Computed values

WMo3Se6S2 [No. 8] was studied in rVV10, where its formation energy equals -0.7 eV atom⁻¹.

breyite (CaSiO3) [P-1] was studied in LDA (remark: doubtful: it includes the strain energy of another functional's geometry), where its formation energy equals -3.4 eV atom⁻¹. Measurements on it find a formation enthalpy of -1635 kJ/mol (298 K, Kubaschewski's thermochemical tables).